DFT results

Crystal	Symmetry	System	Theory	Remark	Volume per atom [Å³/atom]	expt.
gadolinium palladium arsenide GdPd4As6	C2/c	-	PBE+U	-	20.0	-
indium aluminum antimonide InAl2Sb3	P3m1	-0.5% strain applied along the [0001] axis	DFT (PBEsol)	-	30.9	-
HfTa3C2N2	P3m1	-1.6% strain applied along the [0001] axis	DFT (PBE)	-	11.6	-
Er-Fe-Ni-Sn compound ErFeNiSn3	I4/mmm	-	DFT (PBE)	-	21.3	-
gamma-MoC	P-6m2	-	LAK	-	10.6	-
Ti-W compound TiW	P21/m	-	r2SCAN meta-GGA	-	16.1	-
magnesium copper cobalt oxide Mg14CuCoO16	P4/mmm	-	DFT (PBEsol)	-	9.3	-
cobalt nickel silicide CoNiSi4	R-3m	+1% strain applied along the [1-100] axis	SevenNet-0 (machine-learned potential)	-	13.1	-
hafnium zirconium titanium oxide HfZr2TiO8	Pm	+1.5% biaxial strain parallel to (001)	DFT (PBE)	-	20.4	-
Ga4AsP3	P-43m	-	SevenNet-0 (machine-learned potential)	-	21.5	-
FeCo2Pd	P4mm	-	EAM (force field)	-	12.3	-
Pt2Si	P-62m	-4.5% biaxial strain in the (0001) plane	DFT (PBEsol)	-	14.1	unstrained Pt2Si (I4/mmm): volume = 15.49 Å³/atom (diffraction)
strontium zirconium tin oxide Sr2ZrSnO6	I4/m	+1.5% biaxial strain parallel to (001)	rigid-ion Morse (force field)	-	14.1	-
MnGeCl6	R3	-	DFT-LDA	-	21.6	-
Pt3NiGeSi3	Pm	at a pressure of 16 GPa	optB88-vdW	-	14.0	-
titanium oxide TiO2	P3221	-	DFT (PBEsol)	-	19.8	TiO2 (P42/mnm): volume = 10.41 Å³/atom (diffraction)
titanium vanadium silicide Ti3VSi4	Pmmm	-	DFT (PBEsol)	-	13.8	-
K2TaNbO6	P4/mmm	at 10 GPa	DFT-LDA	-	11.8	-
TaGe2Sb	R3m	-	RPBE	-	21.8	-
CuAu-ordered GaAlAs2	P-4m2	-	PBE+D3(BJ)	-	22.9	-
SiGe	P-3m1	-	GFN1-xTB (tight binding)	-	23.1	-
NaCl-type ScP	-	-	r2SCAN+rVV10	-	18.7	volume = 18.74 Å³/atom (diffraction)
AlN	Fm-3m	+1% uniaxial strain along [111]	PBE+D3	-	8.4	unstrained AlN (P63mc): volume = 10.43 Å³/atom (diffraction)
calcium strontium titanium oxide CaSrTi2O6	P4mm	-3% biaxial strain parallel to (001)	rigid-ion Morse (force field)	doubtful: it relaxed to a cell whose proportions differ from the given one's by over 8%	11.4	-